- Mn$_{2}$Tc$_{3}$O$_{8}$ (space group R3m): r²SCAN+U enthalpy of formation -1.76 eV/atom
- K$_{2}$Co$_{2}$HCl$_{5}$ (space group Pmm2): r²SCAN+U+rVV10 enthalpy of formation -1.29 eV/atom
- Sr$_{3}$YbNiO$_{6}$ (space group C2/c): r²SCAN+U enthalpy of formation -2.75 eV/atom
- SrTa$_{2}$O$_{6}$ (space group P4/mmm): r2SCAN enthalpy of formation -3.27 eV/atom
- BiCuO$_{3}$ (space group R3c): r2SCAN enthalpy of formation -0.92 eV/atom
- Ni$_{3}$CoO$_{4}$ (space group Pm$\bar{3}$m): r²SCAN+U+rVV10 enthalpy of formation -1.22 eV/atom
- Ti$_{5}$SnS$_{4}$ (space group P$\bar{6}$m2): PBE enthalpy of formation -1.15 eV/atom
- KWN$_{2}$ (space group I$\bar{4}$2d): r2SCAN enthalpy of formation -0.54 eV/atom
- Mn3Ni3GeAs2 (space group P3m1): r2SCAN enthalpy of formation -0.36 eV/atom
- RbVMoCl$_{6}$ (space group P1): r²SCAN+U+rVV10 enthalpy of formation -1.62 eV/atom
- Mn6Fe3Ga (space group I41md): r2SCAN enthalpy of formation 0.01 eV/atom
- Gd$_{2}$YbTlN (space group P4/mmm): r2SCAN enthalpy of formation -1.04 eV/atom
- CsKNiAs$_{2}$ (space group Pmma): r2SCAN enthalpy of formation -0.52 eV/atom
- GaLaBa₂S₅ (space group Ima2): r²SCAN+rVV10 enthalpy of formation -2.10 eV/atom
- Cs2PdI2Cl4 (space group I4/mmm): PBE enthalpy of formation -1.13 eV/atom
- Ni$_{2}$B (space group I4$_{1}$/amd): r2SCAN enthalpy of formation 0.03 eV/atom; vs measured: Ni2B (tetragonal, I4/mcm): formation enthalpy = -63.8 kJ/mol (298 K)
- BiTeCl (space group P3m1): r²SCAN+D4 enthalpy of formation -0.71 eV/atom; vs measured: BiTeCl (P63mc): formation enthalpy = -165.2 kJ/mol (298 K, from decomposition vapour pressure data)
- Nb$_{4}$MoC$_{5}$ (space group I4/m): PBE enthalpy of formation -0.40 eV/atom
- HgPdO$_{2}$ (space group C2/m): HSE06 enthalpy of formation -0.38 eV/atom
- KH$_{2}$AsO$_{4}$ (space group I$\bar{4}$2d): HSE06 enthalpy of formation -1.40 eV/atom; vs measured: formation enthalpy = -271.5 kcal/mol (298 K)
- LuTl3 (space group Pm-3m): r2SCAN enthalpy of formation -0.17 eV/atom
- Co$_{6}$Fe$_{3}$Ge$_{3}$O$_{16}$ (space group C2): r2SCAN enthalpy of formation -1.50 eV/atom
- Rh2CoGe (space group I4/mmm): r2SCAN enthalpy of formation -0.29 eV/atom
- ordered Sn$_{0.2}$Ge$_{0.8}$Te (space group P2$_{1}$/m): r²SCAN+rVV10 enthalpy of formation -0.06 eV/atom